First-principles data

Nb2O5 (niobia) (space group Pmmn, #59) was studied in DFT (PBE), where its atomic volume equals 14.5 Å³/atom. Experimentally, Nb2O5 (C2/c) has a volume of 11.91 Å³/atom (diffraction).

A neutral Ga vacancy (site 1 of 3) in Ga3AlAs4 (space group P3m1) (32-atom cell, from the pure elements) was studied in optB88-vdW (remark: doubtful: it includes the strain energy of another functional's geometry), where its E_f equals 3.00 eV.

P substituting for Si (site 5 of 6) in MoSi3C4 (space group Cm) (1 in 12) was studied in DFT (PBEsol) (remark: doubtful: it includes the strain energy of another functional's geometry), where its substitutional energy equals 0.95 eV.

A two-dimensional structure of 1T-tantalum disulphide (3 ML) was studied in DFT (r2SCAN), where its vacuum work function equals 5.13 eV. In the lab, TaS2 (P-3m1) shows a work function of 5.2 eV.

Within PET-MAD-S 1.6 (machine-learned potential), SnGeSiN4 (space group P21/m) is found to have a θD from elastic constants of 509.3 K.

orthorhombic tin(II) selenide (space group Pnma, #62) was studied in hybrid DFT (HSE06), where its calculated band-gap energy equals 1.02 eV. In experiments on it, the band gap is 0.99 eV (orthorhombic (GeS-type, Pnma), single crystal, 20 K, x-polarised optical absorption).

Within DFT (PBEsol), AlTaO4 (aluminum orthotantalate) (space group C2/m, #12) is found to have a smallest interatomic separation of 1.814 Å.

the Zr2CN(010) surface (space group C2/m, #12) (4.9-Å-thick slab) was studied in RPBE, where its D(E) averaged from about 0.2 eV below to about 0.2 eV above EF equals 0.387 states/eV per atom.

orthorhombic nickel monogermanide was studied in optB88-vdW, where its D(E) averaged from about 0.2 eV below to about 0.2 eV above EF equals 0.296 states/eV per atom.

CaFe2PAs (space group I4mm, #107) was studied in MACE-MPA-0 (machine-learned potential), where its elastic stiffness coefficient c44 equals 62.93 GPa, its VRH Poisson's ratio equals 0.237, its aggregate compressional wave velocity VP equals 5.705 km s⁻¹, its speed of sound (shear waves, polycrystal) equals 3.349 km s⁻¹ and its θD from elastic constants equals 444.6 K.

Within DFT (r2SCAN), InGa2AlSb4 (space group Pmm2) is found to have a cell length a of 4.416 Å, a unit-cell parameter b of 4.420 Å and a unit cell dimension c of 12.50 Å.

A two-dimensional structure of HfPtSe2Te2 was studied in r2SCAN+D3(BJ)-ATM (remark: doubtful), where its vacuum work function equals 4.35 eV.

The (010) surface of GeSiAs2O (space group Cc) (12.7 Å film) was studied in PBE+D3(BJ), where its calculated band-gap energy equals 0.87 eV.

Within DFT (PBEsol), the (100) surface of CoNiSi4 (space group P4/nmm) (5.6 Å film) is found to have a vacuum work function of 4.97 eV.

Within DFT (PBEsol), In5P2As3 (space group Imm2) is found to have a mass per unit volume of 5.280 g cm⁻³, a mean nearest-neighbor separation of 2.576 Å, a cell length a of 4.249 Å, a unit-cell parameter b of 21.23 Å, a unit cell dimension c of 6.002 Å and an In–neighbour distance averaged over the 4 closest atoms of 2.601 Å.

Within PBE+D3(BJ), MoReS4 (space group Pm, #6) is found to have a D(E) averaged from about 0.2 eV below to about 0.2 eV above EF of 0.469 states/eV per atom.